Calculated properties

PdPtBi2O8 (space group P2/m) / HSE / electronic density of states near the Fermi level (within about 0.4 eV) 0.220 states/eV per atom
Mn2Hg3Se2Te3 (space group C2/m) / PET-OMat-S (machine-learned potential) / volume 26.5 Å³/atom
Sn2GeSeTe2 (space group P3m1), -3% biaxial strain in the (0001) plane / PET-MAD-S 1.6 (machine-learned potential) / elastic strain energy 8.624 meV atom⁻¹ / average in-plane stress (tensile positive) -1.496 GPa
RhV (space group Cmmm), biaxially strained by -1% in the (001) plane / PET-OMat-S (machine-learned potential) / volume 13.5 Å³/atom [measured: unstrained RhV (P4/mmm): volume 13.58 Å³/atom (diffraction)]
C$_3$H$_9$ClSi (space group P2$_1$/m) / r²SCANh / calculated minimum vertical band gap 7.127 eV
Ti2FeIr2CuGa2 (space group P-4m2) / PBEsol+DMFT / calculated band gap 0.00 eV
MgHg2ZnTe4 (space group Pmm2) / PET-OMAD-S (machine-learned potential) / volume 32.5 Å³/atom
BiNa$_2$CsSe$_4$ (space group I$\bar{4}$2m) / HSE / ΔH$_f$ -0.79 eV per atom
VZrTiTe$_6$ (space group Cm) / r²SCAN+rVV10 / electronic density of states near the Fermi level (within about 0.2 eV) 0.366 states/eV per atom / spin polarisation in the vicinity of the Fermi level 43.06 % / maximum local spin moment 1.895 μB
Al2Si2O7 (space group Fd-3m), on the lattice of Sc2Si2O7 / r²SCAN / calculated band gap 3.54 eV
BNH$_5$Br (space group Cmc2$_1$) / r²SCAN+D3(BJ) (remark: doubtful) / directional harmonic mean hole mass ⟨1/m$_h$*⟩⁻¹ 1.485 mₑ
GaLi$_3$N$_2$ (space group Ia$\bar{3}$), biaxially strained by -3% in the (110) plane / r²SCAN / volume 8.7 Å³/atom [measured: unstrained GaLi3N2 (Ia-3): volume 9.20 Å³/atom (diffraction)]
BiInSe$_2$ (space group R3m), +1.5% strain along the [1$\bar{1}$00] axis, no transverse cell relaxation / DSH (remark: doubtful: the k-points may have missed a band edge, or a crossing of bands) / calculated band gap 0.65 eV
WCs$_2$F$_5$ (space group P4/mmm) / GGA-PBEsol (remark: doubtful: a missing or small moment may come from starting with too little spin, or none) / ΔH$_f$ -2.29 eV per atom
A15 Nb3Si (space group Pm-3n) / GGA-PBEsol / volume 16.2 Å³/atom [measured: Nb3Si (Pm-3m): volume 18.79 Å³/atom (diffraction)]
PtAl$_2$Fe$_9$ (space group P$\bar{3}$m1) / PET-OMat-S (machine-learned potential) / Hill-averaged shear modulus G$_H$ 36.71 GPa / Young's modulus (Voigt–Reuss–Hill average) 101.3 GPa / elastic stiffness c11 240.7 GPa / elastic stiffness c12 110.6 GPa / elastic stiffness c13 77.42 GPa / elastic stiffness c33 259.8 GPa
Rb2MnI4 (space group I4/mmm) / AK13 (remark: not the ground state) / directional harmonic mean hole mass ⟨1/m$_h$*⟩⁻¹ 0.422 mₑ / maximum local spin moment 4.563 μB
Sn2Mg2SSe3 (space group P3m1) / PET-OMAD-S (machine-learned potential) / ΔH$_f$ -0.69 eV per atom
MoTaS$_2$Se$_2$, two-dimensional (2D) nanosheet, +4% uniaxial strain along the shortest lattice vector, other dimensions fixed / BEEF-vdW / electronic density of states near the Fermi level (within about 0.2 eV) 0.521 states/eV per atom / elastic strain energy 16.17 meV atom⁻¹ / 2D uniaxial stress σ (positive in tension) 3.847 N/m
Pt$_7$LuCa$_2$P$_3$ (space group I$\bar{4}$m2) / SevenNet-l3i5 (machine-learned potential) / Hill-averaged shear modulus G$_H$ 32.04 GPa / Young's modulus (Voigt–Reuss–Hill average) 89.48 GPa / elastic stiffness c11 178.3 GPa / elastic stiffness c12 116.3 GPa / elastic stiffness c13 126.6 GPa / elastic stiffness c33 206.4 GPa
MoHf$_{11}$ (space group Immm) / HSE12s / volume 22.3 Å³/atom
Cu$_3$Co$_4$Fe (space group Pmmm), biaxially strained by +1% in the (100) plane / GGA-PBEsol / longest Fe–neighbour distance in the first coordination sphere 2.509 Å / strain perpendicular to the (100) plane -1.360 %
TeO$_3$ (space group R$\bar{3}$c) / SevenNet-l3i5 (machine-learned potential) / volume 12.1 Å³/atom [measured: volume 11.35 Å³/atom (diffraction)]
BaS (space group P6$_3$/mmc) / r²SCANh / calculated minimum vertical band gap 3.155 eV [measured: BaS (NaCl type, Fm-3m): smallest direct gap 3.94 eV (single crystal, 2 K, direct gap at X point)]